Calculated properties

- HgInAsSe (R3m, No. 160): r²SCAN+rVV10 volume 29 Å³ per atom
- Cs$_2$Pt$_3$Ge$_3$ (Cmcm, No. 63): r²SCAN volume 27 Å³ per atom
- ThIr$_4$Pt$_8$ (I4/mmm, No. 139): r²SCAN volume 17 Å³ per atom
- Zr3BN (Cmcm): r²SCAN volume 15 Å³ per atom
- Ti7CdB12Sb (P3m1): r²SCAN volume 10 Å³ per atom
- HfZnGa2 (I4/mmm): r²SCAN volume 16 Å³ per atom
- Bi$_2$CdZnO$_4$Cl$_2$ (Pm, No. 6): r²SCAN+D4 volume 18 Å³ per atom
- CdBe7Ge8N16 (P1): r²SCANh volume 10 Å³ per atom
- CaGa$_3$Si (I4mm, No. 107): r²SCAN volume 20 Å³ per atom
- ZrPt (Cmcm, No. 63): r²SCAN volume 19 Å³ per atom [experiment: ZrPt (Pm-3m): volume = 18.13 Å³/atom (diffraction)]
- InBS$_3$ (R-3, No. 148): r²SCAN+rVV10 volume 20 Å³ per atom
- Tl$_2$Te (P6$_3$/mmc, No. 194): r²SCAN volume 37 Å³ per atom [experiment: Tl2Te (C2/c): volume = 32.68 Å³/atom (293 K, diffraction)]
- Cs$_2$CuSbSe$_4$ (I-4, No. 82): HSE06 volume 34 Å³ per atom
- Co$_2$HfAl (Fm-3m, No. 225): r²SCAN volume 14 Å³ per atom
- PbTiO$_4$ (P2$_1$/c, No. 14): r²SCAN+rVV10 volume 12 Å³ per atom
- CaY$_2$Co$_2$Si$_3$O$_{12}$ (I4$_1$/acd, No. 142): r²SCAN+U volume 11 Å³ per atom